Computed values

According to PBE, a two-dimensional structure of In3GaTe4 (-1.5% biaxial strain in its plane) has an energy relative to the unstrained structure of 3.849 meV atom⁻¹ and an avg. in-plane σ_2D (tension > 0) of -0.900 N/m. According to SevenNet-0 (machine-learned potential), Ti4V2CN (#164) has a lowest ω_opt(Γ) (< 0 if imaginary) of 46.43 cm-1. At the MACE-MPA-0 (machine-learned potential) level, MgCu4S5 (#160) shows a formation energy of -0.4 eV per atom. According to MACE-MPA-0 (machine-learned potential), Na2LiSbO4 (#187) (+1% biaxial strain in the (0001) plane, other dimensions held) has an energy relative to the unstrained structure of 1.473 meV atom⁻¹ and an average in-plane stress (σ_xx + σ_yy)/2 (tensile > 0) of 1.704 GPa. According to GW (G0W0@PBEsol), TiPtSi (F-43m) (-0.8% biaxial strain in the (001) plane) has a calculated minimum direct band gap of 2.282 eV. At the PBE level, Zr2Ti3N5 (#166) shows a density of states within about 0.2 eV of the Fermi energy of 0.410 states/eV per atom. According to r2SCAN, InGaTeSe (#46) (+2% uniaxial strain along [100]) (remark: doubtful: the gap is so narrow that the bands may be crossed or inverted) has a calculated band gap of 0.0 eV. According to PBE, VTiCN (#123) (-2% uniaxial strain along [001]) has a density of states within about 0.2 eV of the Fermi energy of 0.521 states/eV per atom and an average Fermi velocity of 5.007 10⁵ m/s. According to PBE, WNb (#221) (at 4 GPa) has an atomic volume of 17 Å3/atom. According to PBE, HoMn2Co3As3 (Cmcm) has a unit-cell edge length a of 3.638 Å, a cell parameter along the b axis of 12.26 Å and a unit-cell edge length c of 11.99 Å. Measurements on FeCl2 (R-3m) find a saturation moment per atom of 1.467 μB (single crystal, in a saturating field, 4.2 K, saturation magnetisation above the metamagnetic transition). According to PBE, FeCl2 (#225) (remark: not the ground state) has a magnetization M of 1.3 Bohr magnetons per atom. At the LDA level, YHF2 (P4/mmm) shows an average high-frequency dielectric constant of 2.425. At the r2SCAN level, Sr2FeOsO6 (I4/mmm) shows a magnetization M of 0.0 Bohr magnetons per atom. According to HSE06@PBE, Ca4PtO6 (#167) (on the lattice of Sr4PtO6) has a calculated band gap of 3.9 eV. At the LAK level, Li2GeMoO6 (#148) shows a calculated minimum direct band gap of 2.957 eV. According to PBE+D3(BJ), Al4TeSe2S (#156) has a calculated minimum direct band gap of 1.242 eV. At the PBE level, Rb2Sn2Cl3I3 (#47) (at 1 GPa) shows a d_max from Rb to its first coordination shell of 4.912 Å and a relative change in volume ΔV/V_0 of -4.793 %. When Sr2Mn2O5 (Pbam) is measured, the volume is 12.58 Å³/atom (diffraction). According to CHGNet 0.3.0 (machine-learned potential), Sr2Mn2O5 (#123) (started as Cmmm) (remark: not the ground state) has an atomic volume of 13 Å3/atom. According to PBE, Ru4PtCu4Al3 (Cm) (-2% biaxial strain in the (001) plane) has a magnetization M of 0.0 Bohr magnetons per atom. At the SevenNet-l3i5 (machine-learned potential) level, LiZnPS4 (I-4) (-3% biaxial strain in the (001) plane) shows an energy relative to the unstrained structure of 3.603 meV atom⁻¹ and an average in-plane stress (σ_xx + σ_yy)/2 (tensile > 0) of -0.864 GPa. At the SevenNet-l3i5+D3(BJ) (machine-learned potential) level, PbTiBr6 (#149) shows a bulk modulus B of 12 GPa. According to PBEsol, Nb2VN3 (#164) (at 6 GPa) has a density of states within about 0.2 eV of the Fermi energy of 0.584 states/eV per atom. At the SevenNet-l3i5 (machine-learned potential) level, AgCuSn2 (#51) shows a formation energy of 0.0 eV per atom. At the PBEsol level, Ba2CeMoS6 (#123) shows a density of states within about 0.2 eV of the Fermi energy of 0.423 states/eV per atom.